We ran hybrid DFT (HSE06) on Cd2Hg3S3Se2 (Imm2) (-1.2% biaxial strain in the (001) plane) and found that its calculated minimum vertical band gap is 0.706 eV, its strain energy Es is 1.192 meV per atom and its average of the two in-plane principal stresses (tension taken as positive) is -0.589 GPa.

When NaAuSrSe2 (P2/c) is calculated with DSH+SOC, the calculated Eg is 3.54 eV.

We ran rVV10 on TaNbO2Br4I2 (Cm) and found that its harmonic mean of the directional hole effective masses is 1.441 m₀ and its highest phonon frequency at q = 0 for the cell used in the calculation is 424.7 cm-1.

When Cd2AuAg6Zn3 (C2/m) is calculated with PET-OMat-S (machine-learned potential), the V/N is 17.7 A^3/atom.

When MoP2 (C2/m) is calculated with BEEF-vdW, the V/N is 14.7 A^3/atom.

When W2SeS2Te (P1) is calculated with SevenNet-0+D3(BJ) (machine-learned potential), the bulk modulus is 50 GPa.

When Zn3Se2Te (Pmm2) is calculated with PET-OMat-S (machine-learned potential), the Hill-averaged shear modulus GH is 24.67 GPa, the isotropic Young's modulus in the Voigt–Reuss–Hill (VRH) scheme is 63.61 GPa, the Poisson's ratio νH in the Hill approximation is 0.289, the polycrystalline P-wave velocity is 3.993 km/s, the vt (polycrystal) is 2.174 km/s and the Debye temperature from elastic constants is 245.2 K.

We ran HSE06+D3(BJ) on GeBiTe3 (R-3) and found that its effective mass of electrons is 0.11 m₀.

When AlInGaBAs4 (Pm) is calculated with HSEsol, the ΔE_mix vs. Pmm2 In2GaBAs4 and Pmm2 Al2GaBAs4 is 3.020 meV per atom.

We ran DFT (r2SCAN) on MgFe2O3 (Immm) and found that its net spin moment is 1.33 μB per atom.

When ordered MnSe0.125Te0.875 (P3m1) is calculated with PET-OMat-S (machine-learned potential) (remark: not the ground state; without LO-TO splitting), the highest phonon wavenumber at q = 0 (without LO–TO splitting) is 213 cm-1.

When NbRhCo3Ni (R3m) is calculated with PET-OMat-S (machine-learned potential), the bulk modulus is 208 GPa.

When Mg2CuGaSe4 (I-42m) is calculated with DFT (PBEsol) (remark: without LO-TO splitting), the highest phonon wavenumber at q = 0 (without LO–TO splitting) is 302 cm-1.

We ran GFN1-xTB (tight binding) on ordered AlP0.6As0.4 (Imm2) and found that its Debye temperature from elastic constants is 409.3 K.

When Sc2H2IBr3 (P3m1) is calculated with DFT (r2SCAN), the harmonic mean of the directional hole effective masses is 1.420 m₀.

We ran BEEF-vdW on W3NbMo2Ru3Ni3 (P-1) and found that its V/N is 14.4 A^3/atom.

When InGa5P5Sb (P3m1) (+1.2% biaxial strain in the (0001) plane) is calculated with SevenNet-0 (machine-learned potential), the strain energy Es is 2.232 meV per atom and the average of the two in-plane principal stresses (tension taken as positive) is 1.277 GPa.

We ran DFT (r2SCAN) on Ca2SiTe4 (I-42m) and found that its ρ_calc is 3.483 g/cm^3, its mean NN distance is 2.678 Å, its length of lattice vector a is 7.627 Å, its c-axis lattice parameter is 10.14 Å and its average distance from the Ca site to its 4 nearest neighbors is 3.073 Å.

When Cs4TlI4Cl (I4) ([100] axis strained uniaxially by -1.6%) is calculated with DFT (LDA), the strain energy Es is 0.739 meV per atom and the uniaxial stress (+ tensile, − compressive) is -0.308 GPa.

When SnSe (R-3m) (on the lattice of GeSe) is calculated with hybrid DFT (HSE06), the calculated Eg is 0.00 eV. In experiments on unstrained SnSe (orthorhombic layered, Pnma), the band gap is 0.98 eV (80 K, optical absorption).

When ScHfSb (P4/nmm) is calculated with HSEsol+SOC, the calculated Eg is 0.00 eV.

We ran DFT (r2SCAN) on Fe2Ni4MgHgN2 (I4/mmm) and found that its V/N is 11.4 A^3/atom.

We ran hybrid DFT (HSE06) on Pt2Si (P-62m) and found that its calculated Eg is 0.00 eV.

When Ba2CuO2F2 (I4/mmm) (+5.4% shear, axes [110] and [001]) is calculated with SevenNet-l3i5 (machine-learned potential), the strain energy Es is 3.835 meV per atom and the shearing stress (τ) is 1.374 GPa.